First-principles data

Q: What does PBEsol give for Sr2CoVO6 in Fm-3m?
A: The formation energy from the elements is -2.44 eV atom⁻¹.

Q: What does HSE06 give for InAlPSb in P21/m?
A: The formation energy from the elements is -0.13 eV atom⁻¹.

Q: What does PBEsol give for Cu2BiMnSe4 in I-42m?
A: The volumetric mass density is 6.178 g/cm^3, the mean nearest-neighbour distance is 2.451 Å, the cell parameter a is 5.777 Å, the unit-cell parameter c is 11.39 Å and the average Bi-site bond length (4 nearest neighbors) is 2.789 Å.

Q: What does PBEsol give for Zn2SnSiBi4 in I-4?
A: The cell volume per atom is 32.1 Å^3/atom.

Q: What does HSE06 give for Co3Ag6Sn2Bi in P3m1?
A: The calculated bandgap is 0.00 eV.

Q: What does PBEsol give for RbErS2 in R-3m ([1-100] axis strained uniaxially by -2%)?
A: The cell volume per atom is 26.0 Å^3/atom.
In experiments on unstrained RbErS2 (R-3m), the volume is 26.67 Å³/atom (293 K, diffraction).

Q: What does LAK give for BaSiN2 in I-42d?
A: The hole effective mass (harmonic mean over directions) is 0.768 m₀.

Task: estimate the HISS result for Np2Se5 in P42/nmc (remark: doubtful: the k-mesh, or the interpolation on it, may be too coarse).
Answer: total magnetic moment per atom 1.14 μB per atom

Task: estimate the r2SCAN+D3(BJ)-ATM result for SnVS4 in P-3m1.
Answer: total magnetic moment per atom 0.17 μB per atom

Q: What does r2SCAN give for Ag4TeSeS6 in P1?
A: The optical transition energy (median) is 4.389 eV.

Q: What does PBEsol give for Ir4As4Te3Se in R3?
A: The formation energy from the elements is -0.46 eV atom⁻¹.

Task: estimate the MACE-MPA-0 (machine-learned potential) result for PdIn in C2/m.
Answer: B_0 94 GPa